{"formula": "monoclinic TiHfGe2Si2", "sg": "C2, monoclinic", "xc": "PBEsol+DMFT", "largest long-lived d-shell local moment in the paramagnetic state [μB]": 0.074, "max. d-shell μ_inst [μB]": 1.621, "quasiparticle mass enhancement factor m*/mb": 1.064}
{"formula": "tetragonal Ni2RhSc3", "sg": "P4/mmm, tetragonal", "xc": "SevenNet-l3i5 (machine-learned potential)", "second-order elastic constant C44 [GPa]": 28.96, "polycrystalline Poisson's ratio ν (Hill average)": 0.380, "polycrystalline longitudinal elastic wave velocity vl [km/s]": 5.207, "transverse elastic wave velocity in the polycrystal [km/s]": 2.291, "Debye temperature from elastic constants [K]": 304.4}
{"formula": "monoclinic MgV2O6 (magnesium metavanadate)", "sg": "C2/m, monoclinic", "case": "(010) in-plane biaxial strain of -2.4%, no out-of-plane cell relaxation", "xc": "PET-OMat-S (machine-learned potential)", "remark": "without LO-TO splitting", "highest-frequency Γ mode without LO–TO splitting [cm-1]": 968, "observed": "unstrained MgV2O6 (monoclinic brannerite-type, C2/m): highest zone-centre phonon = 922 cm⁻¹ (powder, 300 K, Raman)"}
{"formula": "cubic Sc4Ni3Mg", "sg": "Im-3m, cubic", "xc": "LDA", "compression modulus [GPa]": 106}
{"formula": "monoclinic Al7Co", "sg": "P2/m, monoclinic", "xc": "MACE-MPA-0 (machine-learned potential)", "volume per atom [Å³ per atom]": 15.1}
{"formula": "monoclinic Al2Ag2STe2Se", "sg": "C2, monoclinic", "xc": "r²SCAN", "volume per atom [Å³ per atom]": 26.5}
{"formula": "rhombohedral Ga6InAs7", "sg": "R3m, rhombohedral", "xc": "HSE", "theoretical direct gap Eg,dir [eV]": 0.889}
{"formula": "tetragonal AuV", "sg": "P4/mmm, tetragonal", "xc": "r²SCAN", "ΔEf [eV/atom]": 0.06}